Calculated properties

- carbon (C) (space group Fmmm, #69), sheet, 3L: LDA work function 4.5 eV; vs measured: C (graphene monolayer, P63/mmc): work function = 4.4 eV (monolayer, UPS)
- (112̄0) C1 Ge3 surface (space group P3m1, #156), 9.0-Å-thick slab: revPBE+D3(BJ) work function 4.3 eV
- Ge1 Ni2 Si1, (100) film, approximately 9 Å thick, with Pt on the outermost Ge sites: r²SCAN work function 5.1 eV
- (100) As2 Ga3 N1 surface (space group I4̄m2, #119), 5.7-Å-thick slab: GGA-PBE work function 4.6 eV
- Co1 Fe1 Ni1, (001) film, approximately 12 Å thick, indexed in the ordered unit cell, with Pd on the outermost Fe sites: revPBE work function 4.8 eV
- PdNiGe (space group Pmn21), (100) surface, 5.9 Å film: GGA-PBEsol work function 4.8 eV
- (100) D022 titanium trialuminide surface (space group I4/mmm, #139), 3.8-Å-thick slab: r²SCAN work function 4.3 eV
- (112̄0) Na1 Nb1 Se2 surface (space group P6₃/mmc, #194), 8.8-Å-thick slab: GGA-PBEsol work function 3.7 eV
- (010) Si1 Te6 Ti2 surface (space group C2/m, #12), 5.4-Å-thick slab: GGA-PBE work function 4.8 eV
- (110) rock-salt hafnium carbide surface (space group Fm3̄m, #225), 4.9-Å-thick slab: GGA-PBEsol work function 3.7 eV; vs measured: HfC (Fm-3m): work function = 4.63 eV
- (001) Fe1 P1 Ta1 surface (space group Pnma, #62), 10.3-Å-thick slab: GGA-PBEsol (remark: doubtful) work function 4.2 eV
- (010) Mo1 Si2 Ti1 surface (space group P6̄m2, #187), 7.3-Å-thick slab: LDA work function 4.0 eV
- TiMo2 (space group Fmmm), (001) surface, 19.7 Å film: r²SCAN work function 4.8 eV
- Co1 Fe1, (110) film, approximately 10 Å thick, with Pd on the outermost Fe sites: GGA-PBEsol work function 5.1 eV
- (110) β-LiAg surface (space group Pm3̄m, #221), 13.4-Å-thick slab: revPBE work function 3.2 eV
- (112̄0) C2 W1 Zr1 surface (space group P6̄m2, #187), 9.3-Å-thick slab: WC work function 3.9 eV
- rhombohedral Bi (space group R-3m), (0001) surface, 15.5 Å film: GGA-PBEsol work function 4.1 eV; vs measured: Bi (rhombohedral, R-3m): work function = 4.34 eV
- (100) Co2 Ni1 Si6 surface (space group I4/mmm, #139), 3.8-Å-thick slab: GGA-PBE work function 4.7 eV
- Br1 C2 I1 Y2 (space group Cm, #8), sheet, 2L: LDA (remark: doubtful) work function 4.8 eV
- (100) N5 Nb1 Ti4 surface (space group I4/m, #87), 6.8-Å-thick slab: GGA-PBE work function 3.0 eV
- delafossite PdCoO2 (space group R-3m), (11-20) surface, 7.2 Å film: GGA-PBE work function 4.7 eV; vs measured: PdCoO2 (R-3m): work function = 7.8 eV (single crystal, (0001) face, scanning tunnelling microscopy)
- (101̄0) Mo1 W2 surface (space group P3̄m1, #164), 15.4-Å-thick slab: GGA-PBEsol work function 4.4 eV
- (112̄0) Mo1 Ta1 W1 surface (space group P3m1, #156), 11.3-Å-thick slab: GGA-PBEsol work function 4.7 eV
- (100) Ca1 Fe1 Mn1 P2 surface (space group I4̄m2, #119), 3.8-Å-thick slab: GGA-PBE (remark: doubtful) work function 3.5 eV
- (100) Nb1 P2 Ta1 surface (space group Imm2, #44), 9.9-Å-thick slab: GGA-PBEsol work function 4.7 eV
- strontium monosilicide (SrSi), (100) film, approximately 9 Å thick, with Zr on the outermost Sr sites: GGA-PBE work function 4.2 eV
- (001) Ge1 Ni1 Pd1 Si1 surface (space group P2₁, #4), 16.7-Å-thick slab: r²SCAN work function 4.5 eV
- (001) K2NiF4-type Ba₂RuO₄ surface (space group I4/mmm, #139), 20.0-Å-thick slab: LDA work function 2.3 eV
- (110) B2 MgAu surface, 6.9-Å-thick slab: GGA-PBEsol work function 4.1 eV
- FeCo6 (space group R-3m), (11-20) surface, 3.7 Å film: GGA-PBEsol work function 4.4 eV
- NiHI (space group P63/mmc), (11-20) surface, 4.4 Å film: GGA-PBE work function 5.1 eV
- Ni2MnGa (space group I4/mmm), (100) surface, 5.6 Å film: GGA-PBEsol work function 4.5 eV